We ran PET-OMat-S (machine-learned potential) on tetragonal CaC₂ (+3% uniaxial strain along [110]) and found that its volume per atom is 16.4 Å³/atom. Measurements on unstrained CaC2 (P-1) find a volume of 16.32 Å³/atom (diffraction). We ran PBEsol on HfSnO₄ in Cmmm, No. 65 and found that its volume per atom is 12.4 Å³/atom. When rocksalt SrO in Fm-3m, No. 225 (-3% biaxial strain in the (001) plane) is calculated with PBE, the volume per atom is 16.9 Å³/atom. As measured, unstrained SrO (Fm-3m) has a volume of 17.18 Å³/atom (diffraction). We ran r2SCAN on tetragonal YC₂ (at 12 GPa) and found that its volume per atom is 12.8 Å³/atom. When YC2 (I4/mmm) at ambient pressure is measured, the volume is 13.95 Å³/atom (diffraction). When Zn₂CaSb₂ in P-3m1, No. 164 (at 0.5 GPa) is calculated with SevenNet-0 (machine-learned potential), the volume per atom is 26.0 Å³/atom. Experimentally, Zn2CaSb2 (P-3m1) at ambient pressure has a volume of 25.50 Å³/atom (diffraction). When Al₃Cu in I4/mmm, No. 139 is calculated with LDA, the volume per atom is 14.3 Å³/atom. When body-centered cubic V is calculated with PBEsol, the volume per atom is 12.9 Å³/atom. Measurements on it find a volume of 13.88 Å³/atom (diffraction). We ran RPBE on IrAl3 in P63/mmc (-1.5% biaxial strain in the (0001) plane) and found that its volume per atom is 15.4 Å³/atom.